Simulation summary

## manganese monoxide in Pm$\bar{3}$n
r²SCAN+U results
formation enthalpy: -1.87 eV per atom
lab value: MnO (manganosite, Fm-3m): formation enthalpy = -92 kcal/mol (298 K)

## Tl$_{2}$TiCl$_{5}$ in P4/mmm
r²SCAN+U+rVV10 results
volume per atom: 28.9 Å³/atom

## SmAg6In in Fm-3m, cubic
r2SCAN results
crystallographic density D$_{x}$: 9.69 g cm⁻³
ΔE vs. competing phases: 222 meV/atom
D(E$_{F}$): 0.32 per eV per atom

## B2 TmIn
PBE results
volume per atom: 25.8 Å³/atom
lab value: volume = 26.14 Å³/atom (diffraction)